compound  space group  system  experiment  theory  remark  result
Ga<sub>2</sub>S<sub>2</sub>Te  No. 109  neutral gallium antisite on the tellurium site, 30-atom cell  -  HSE06@PBE  -  calculated widest gap near the Fermi level 0.745 eV; calculated gap between filled and empty levels 0.745 eV; net spin moment of the cell 0.999 μB; largest spin moment on one atom 0.189 μB
rutile (titanium dioxide)  -  hydrogen substituting for oxygen, 1 in 16  undoped TiO2 (rutile, P42/mnm): band gap 3.05 eV (approximate)  r2SCAN  -  calculated widest gap near the Fermi level 2.251 eV; calculated gap between filled and empty levels 0.000 eV
Ga<sub>3</sub>Al<sub>4</sub>P<sub>2</sub>As<sub>5</sub>  No. 8  -  -  r2SCAN+D3(BJ)  -  calculated widest gap near the Fermi level 1.776 eV; calculated gap between filled and empty levels 1.776 eV
stishovite (silica)  No. 136  nitrogen substituting for oxygen, 1 in 16  undoped SiO2 (P42/mnm): optical gap 8.75 eV (single crystal, 290 K, optical absorption threshold)  PBEsol  -  calculated widest gap near the Fermi level 4.349 eV; calculated gap between filled and empty levels 0.556 eV
antifluorite sodium oxide  -  neutral oxygen vacancy defect, 48-atom cell  -  HSE06@PBE  -  calculated widest gap near the Fermi level 2.397 eV; calculated gap between filled and empty levels 1.613 eV
2H-aluminum phosphide  -  neutral aluminum antisite on the phosphorus site, 36-atom cell  undoped AlP (F-43m): band gap 2.45 eV (300 K, indirect)  B3LYP  doubtful  calculated widest gap near the Fermi level 1.433 eV; calculated gap between filled and empty levels 1.433 eV
MgTe  Cmc21  P substituting for Te, under +1.5% of biaxial strain in the (10-10) plane, 1 in 16  undoped MgTe (phase not stated): band gap 3.6 eV  vdW-DF-cx  doubtful: the moment doesn't fit the electron count, so bands are partly filled on this k-mesh  calculated widest gap near the Fermi level 2.259 eV; calculated gap between filled and empty levels 0.000 eV
indium aluminum phosphide (InAlP<sub>2</sub>)  No. 156  lead substituting for aluminum, 1 in 9  Al0.5In0.5P (alloy, F-43m): smallest direct gap 2.69 eV (film, 5 K)  HSE03  -  calculated widest gap near the Fermi level 0.403 eV; calculated gap between filled and empty levels 0.000 eV; largest spin moment on one atom 0.115 μB